Calculated properties

We ran rVV10 on CdI2-type SnSe2 and found that its a is 3.938 Å and its lattice parameter c is 6.059 Å. Experimentally, it has a = 3.81, c = 6.14 Å (single crystal).

When rock-salt PbS is calculated with PBE0, the T_Debye is 234 K. In experiments on it, the Debye temperature is 225 K (NaCl type, calorimetric).

We ran LDA on Na7Co2O6 [C2/c] and found that its a is 14.381 Å, its length of lattice vector b is 5.579 Å, its lattice parameter c is 10.276 Å and its angle between the a and c axes is 105.60 degrees.

When UAl3 [Pm-3m] is calculated with vdW-DF-cx, the site-resolved spin magnetic moment of U is 1.98 μ_B.

When D024 TiPd3 is calculated with r2SCAN+rVV10, the a is 5.485 Å and the lattice parameter c is 8.960 Å. Measurements on it find a = 5.49, c = 8.98 Å (DO24).

When C14 ScOs2 is calculated with HSE, the a is 5.153 Å and the lattice parameter c is 8.506 Å. As measured, it has a = 5.179, c = 8.484 Å (C14).

We ran rev-vdW-DF2 on KCN [Pmmn] and found that its formation enthalpy is -0.34 eV/atom. When KCN (Fm-3m) is measured, the formation enthalpy is -113 kJ/mol (298 K).

We ran r2SCAN0 on Eu2O2(SO4) [C2/c] and found that its magnetization M is 1.33 μ_B/atom.

We ran r2SCANh on ErSi [Cmcm] and found that its a is 4.218 Å, its length of lattice vector b is 10.404 Å and its lattice parameter c is 3.779 Å. When it is measured, a = 4.19, b = 10.35, c = 3.78 Å (diffraction, on the paper's own axes).

When cubic perovskite BaSnO3 (at the r2SCAN geometry) is calculated with HLE17, the computed direct band gap is 1.56 eV. In the lab, it shows a smallest direct gap of 3.5 eV (single crystal, onset of direct absorption, approximate, ellipsometry).

When Rb(H2SeO3)(HSeO3) [P212121] (at the r2SCAN geometry) is calculated with CAM-B3LYP, the computed band-gap energy is 8.81 eV. Experiment gives Rb(H2SeO3)(HSeO3) (P212121) an optical gap of 4.84 eV (single crystal, 293 K, optical absorption edge).

We ran rVV10 on CaIrO3 [Cmcm] and found that its site-resolved spin magnetic moment of Ir is 0.38 μ_B.

We ran vdW-DF-cx on K2SiO3 [P21/c] and found that its computed band-gap energy is 4.08 eV.

We ran LAK on C15 LaRh2 [Fd-3m] and found that its average volume per atom is 19.8 Å3/atom. In experiments on LaRh2 (Fd-3m), the volume is 18.49 Å³/atom (diffraction).

When LuMnO3 [P63cm] is calculated with rVV10, the computed band-gap energy is 0.57 eV. When it is measured, the band gap is 1.1 eV (single crystal, onset of optical conductivity).

We ran revPBE on BaTi5O11 [P21/c] and found that its formation enthalpy is -2.92 eV/atom.

When MgCu2-type NdPt2 is calculated with r2SCAN+rVV10, the average volume per atom is 19.2 Å3/atom. Measurements on NdPt2 (Fd-3m) find a volume of 18.98 Å³/atom (diffraction).

When sigma-Ta2Al [P42/mnm] is calculated with optB86b-vdW, the formation enthalpy is -0.24 eV/atom. As measured, Ta2Al (P42/mnm) has a formation enthalpy of -34.2 kJ/mol (298 K, Knudsen effusion mass spectrometry).

We ran r2SCAN+rVV10 on LiCuVO4 [Imma] and found that its a is 5.630 Å, its length of lattice vector b is 5.727 Å and its lattice parameter c is 8.666 Å. When it is measured, a = 5.652, b = 5.81, c = 8.75 Å (diffraction, on the paper's own axes).

When rutile CrO2 is calculated with PBE+D3, the average volume per atom is 9.5 Å3/atom. Experiment gives it a volume of 9.50 Å³/atom (diffraction).

When monoclinic BiMnO3 [C2/c] is calculated with rVV10, the a is 9.663 Å, the length of lattice vector b is 5.590 Å, the lattice parameter c is 9.797 Å and the angle between the a and c axes is 108.78 degrees. In the lab, BiMnO3 (C2/c) shows a = 9.569, b = 5.602, c = 9.879 Å (single crystal, 4.8 K, single-crystal X-ray diffraction, on the paper's own axes).

We ran PBE+D3 on δ-AuSn and found that its average volume per atom is 22.9 Å3/atom. In the lab, it shows a volume of 22.35 Å³/atom (diffraction).

When hcp Dy [P63/mmc] is calculated with optB86b-vdW (remark: 4f moments left out), the magnetization M is 0.00 μ_B/atom. As measured, Dy (P63/mmc) has a saturation moment per atom of 10.2 μB (0 K).

We ran PBE0 on SmNbO4 [C2/c] and found that its formation enthalpy is -3.30 eV/atom.